Computed values

crystal & space group & case & method & remark & result & measured \\
\hline
body-centered cubic molybdenum & - & - & r²SCAN & - & D(E) averaged from about 0.2 eV below to about 0.2 eV above EF 0.562 states/eV per atom; ⟨vF⟩ 8.408 10⁵ m/s; directionally averaged bare plasma frequency 8.653 eV; product of resistivity and electron mean free path, averaged over directions 6.265 10⁻¹⁶ Ω m² & plasma energy 5.78 eV (from infrared Drude fit, optical); Mo (Im-3m): product of resistivity and mean free path 6.2 10⁻¹⁶ Ω m² (film, 295 K, by Fuchs' model, Fuchs-Sondheimer fit of resistivity against thickness) \\
NRuW & P4/nmm & - & LDA & - & D(E) averaged from about 0.2 eV below to about 0.2 eV above EF 0.679 states/eV per atom & - \\
Au2Si2Sr & I4/mmm & - & GGA-PBEsol & - & D(E) averaged from about 0.2 eV below to about 0.2 eV above EF 0.307 states/eV per atom; G_VRH 45.42 GPa; E_VRH 118.2 GPa; single-crystal elastic constant C11 163.7 GPa; single-crystal elastic constant C12 39.63 GPa; single-crystal elastic constant C13 81.64 GPa & - \\
hexagonal close-packed magnesium metal & - & under biaxial strain of -1.5% in the (0001) plane & GGA-PBEsol & - & D(E) averaged from about 0.2 eV below to about 0.2 eV above EF 0.419 states/eV per atom; ⟨vF⟩ 9.463 10⁵ m/s; directionally averaged bare plasma frequency 7.761 eV; ħω_p,ab 7.404 eV; bare c-axis plasma frequency ωp,c 8.431 eV; product of resistivity and electron mean free path, averaged over directions 9.464 10⁻¹⁶ Ω m² & - \\
AuCu3-type In3Sc & Pm-3m & - & r2SCAN+rVV10 & doubtful & D(E) averaged from about 0.2 eV below to about 0.2 eV above EF 0.479 states/eV per atom; ⟨vF⟩ 6.043 10⁵ m/s & - \\
MoW & P21/m & - & GGA-PBEsol & - & D(E) averaged from about 0.2 eV below to about 0.2 eV above EF 0.516 states/eV per atom; ⟨vF⟩ 7.398 10⁵ m/s; directionally averaged bare plasma frequency 8.096 eV & - \\
rock-salt TaC & Fm-3m & - & PW91 & - & D(E) averaged from about 0.2 eV below to about 0.2 eV above EF 0.313 states/eV per atom; ⟨vF⟩ 9.606 10⁵ m/s; directionally averaged bare plasma frequency 8.315 eV; product of resistivity and electron mean free path, averaged over directions 6.888 10⁻¹⁶ Ω m² & plasma energy 7.9 eV (fit to optical phase data) \\
rock-salt hafnium mononitride & - & uniaxial ε_[001] = +3%, ε⊥ = 0 & r²SCAN & - & D(E) averaged from about 0.2 eV below to about 0.2 eV above EF 0.309 states/eV per atom; ⟨vF⟩ 10.66 10⁵ m/s; directionally averaged bare plasma frequency 9.120 eV; ħω_p,ab 9.232 eV; bare c-axis plasma frequency ωp,c 8.892 eV; product of resistivity and electron mean free path, averaged over directions 6.741 10⁻¹⁶ Ω m² & HfN (Fm-3m): plasma energy 7.3 eV (film, 295 K, Drude-Lorentz fit to published optical spectra), plasma energy 8.01 eV (film, 295 K, Drude-Lorentz fit to published optical spectra) \\
MoN2W & Imm2 & - & GGA-PBE & - & D(E) averaged from about 0.2 eV below to about 0.2 eV above EF 0.540 states/eV per atom; ⟨vF⟩ 5.709 10⁵ m/s & - \\
LuNi2 Laves phase & Fd-3m & - & GGA-PBEsol & - & D(E) averaged from about 0.2 eV below to about 0.2 eV above EF 0.622 states/eV per atom; G_VRH 60.08 GPa; E_VRH 158.3 GPa; single-crystal elastic constant C11 203.8 GPa; single-crystal elastic constant C12 115.5 GPa; single-crystal elastic constant C44 73.80 GPa & - \\
CoTi2 & Fm-3m & - & GGA-PBEsol & - & D(E) averaged from about 0.2 eV below to about 0.2 eV above EF 0.955 states/eV per atom; directionally averaged bare plasma frequency 4.529 eV; product of resistivity and electron mean free path, averaged over directions 8.199 10⁻¹⁶ Ω m² & - \\
hexagonal rhenium diboride & - & uniaxial [0001] strain of +0.5% & GGA-PBE & - & D(E) averaged from about 0.2 eV below to about 0.2 eV above EF 0.222 states/eV per atom; energy difference ΔE with respect to the unstrained lattice 0.718 meV per atom; uniaxial normal stress (compression negative) 4.822 GPa & - \\
L12 Cu3Pt & - & 1.5 GPa & GGA-PBEsol & doubtful & D(E) averaged from about 0.2 eV below to about 0.2 eV above EF 0.463 states/eV per atom; ⟨vF⟩ 5.169 10⁵ m/s & - \\
ThCr2Si2-type As2BaPd2 & - & - & r²SCAN & - & D(E) averaged from about 0.2 eV below to about 0.2 eV above EF 0.414 states/eV per atom; directionally averaged bare plasma frequency 4.872 eV; ħω_p,ab 4.398 eV; bare c-axis plasma frequency ωp,c 5.702 eV; product of resistivity and electron mean free path, averaged over directions 14.29 10⁻¹⁶ Ω m²; ab-plane ρ × λ 16.84 10⁻¹⁶ Ω m² & - \\
NaAlSi & P4/nmm & at 6 GPa & LDA & - & D(E) averaged from about 0.2 eV below to about 0.2 eV above EF 0.164 states/eV per atom & - \\
Ti2MoRu & P4/mmm & - & r²SCAN & - & D(E) averaged from about 0.2 eV below to about 0.2 eV above EF 0.771 states/eV per atom; ⟨vF⟩ 4.968 10⁵ m/s; G_VRH 79.94 GPa; E_VRH 212.1 GPa; single-crystal elastic constant C11 338.6 GPa; single-crystal elastic constant C12 154.5 GPa & - \\
A15 GaMo3 & Pm-3n & - & LDA & - & D(E) averaged from about 0.2 eV below to about 0.2 eV above EF 0.447 states/eV per atom & - \\
C15 Al2Lu & - & - & r²SCAN & - & D(E) averaged from about 0.2 eV below to about 0.2 eV above EF 0.542 states/eV per atom; G_VRH 73.46 GPa; E_VRH 173.7 GPa; single-crystal elastic constant C11 200.2 GPa; single-crystal elastic constant C12 36.68 GPa; single-crystal elastic constant C44 68.41 GPa & - \\
TiCd & P4/nmm & - & r²SCAN & - & D(E) averaged from about 0.2 eV below to about 0.2 eV above EF 0.574 states/eV per atom; ⟨vF⟩ 3.694 10⁵ m/s; directionally averaged bare plasma frequency 4.254 eV; ħω_p,ab 4.470 eV; bare c-axis plasma frequency ωp,c 3.786 eV; product of resistivity and electron mean free path, averaged over directions 15.86 10⁻¹⁶ Ω m² & - \\
AgIn2Ni & Fm-3m & - & revPBE & - & D(E) averaged from about 0.2 eV below to about 0.2 eV above EF 0.274 states/eV per atom; ⟨vF⟩ 10.06 10⁵ m/s & - \\
AlNiRuTa & P4mm & - & GGA-PBE & - & D(E) averaged from about 0.2 eV below to about 0.2 eV above EF 0.840 states/eV per atom; ⟨vF⟩ 3.401 10⁵ m/s & - \\
hexagonal vanadium diboride & - & 10 GPa & LDA & - & D(E) averaged from about 0.2 eV below to about 0.2 eV above EF 0.368 states/eV per atom; ⟨vF⟩ 5.260 10⁵ m/s; directionally averaged bare plasma frequency 6.396 eV; ħω_p,ab 6.107 eV; bare c-axis plasma frequency ωp,c 6.938 eV; product of resistivity and electron mean free path, averaged over directions 6.885 10⁻¹⁶ Ω m² & - \\
CsCl-type InSb & Pm-3m & - & LAK & - & D(E) averaged from about 0.2 eV below to about 0.2 eV above EF 0.588 states/eV per atom; ⟨vF⟩ 10.91 10⁵ m/s & - \\
half-Heusler AuBiCa & - & - & LDA & - & D(E) averaged from about 0.2 eV below to about 0.2 eV above EF 0.116 states/eV per atom & - \\
fluorite-type PtSn2 & Fm-3m & - & GGA-PBEsol & - & D(E) averaged from about 0.2 eV below to about 0.2 eV above EF 0.347 states/eV per atom; ⟨vF⟩ 8.803 10⁵ m/s; directionally averaged bare plasma frequency 5.859 eV; product of resistivity and electron mean free path, averaged over directions 13.97 10⁻¹⁶ Ω m² & - \\
RuCuTi2 & P4/mmm & on the lattice of RuCuAl2 & GGA-PBEsol & - & D(E) averaged from about 0.2 eV below to about 0.2 eV above EF 0.882 states/eV per atom; ⟨vF⟩ 2.793 10⁵ m/s & - \\
AlCuRh & F-43m & - & WC & - & D(E) averaged from about 0.2 eV below to about 0.2 eV above EF 0.452 states/eV per atom; ⟨vF⟩ 5.739 10⁵ m/s & - \\
Nb3Ag & Pm-3m & - & WC & - & D(E) averaged from about 0.2 eV below to about 0.2 eV above EF 1.286 states/eV per atom; ⟨vF⟩ 3.775 10⁵ m/s & - \\
hexagonal molybdenum phosphide & - & - & r²SCAN & - & D(E) averaged from about 0.2 eV below to about 0.2 eV above EF 0.372 states/eV per atom; ⟨vF⟩ 6.395 10⁵ m/s; directionally averaged bare plasma frequency 5.502 eV; ħω_p,ab 5.183 eV; bare c-axis plasma frequency ωp,c 6.090 eV; product of resistivity and electron mean free path, averaged over directions 11.45 10⁻¹⁶ Ω m² & - \\
MoN2Ti & R3m & fixed HfTiN2 cell & GGA-PBEsol & - & D(E) averaged from about 0.2 eV below to about 0.2 eV above EF 0.620 states/eV per atom; ⟨vF⟩ 3.015 10⁵ m/s; directionally averaged bare plasma frequency 3.619 eV; ħω_p,ab 3.734 eV; bare c-axis plasma frequency ωp,c 3.378 eV; product of resistivity and electron mean free path, averaged over directions 13.76 10⁻¹⁶ Ω m² & - \\
ε-zirconium dihydride & - & - & GGA-PBE & - & D(E) averaged from about 0.2 eV below to about 0.2 eV above EF 0.198 states/eV per atom; ⟨vF⟩ 4.428 10⁵ m/s; directionally averaged bare plasma frequency 3.755 eV; ħω_p,ab 3.695 eV; bare c-axis plasma frequency ωp,c 3.872 eV; product of resistivity and electron mean free path, averaged over directions 19.12 10⁻¹⁶ Ω m² & - \\
magnesium plumbide & Fm-3m & - & GGA-PBEsol & - & D(E) averaged from about 0.2 eV below to about 0.2 eV above EF 0.096 states/eV per atom; G_VRH 23.73 GPa; E_VRH 59.20 GPa; single-crystal elastic constant C11 66.24 GPa; single-crystal elastic constant C12 25.51 GPa; single-crystal elastic constant C44 26.27 GPa & shear modulus 28.4 GPa (Voigt average from measured stiffnesses), Young's modulus 68.2 GPa, C11 71.7 GPa, C12 22.1 GPa, C44 30.9 GPa \\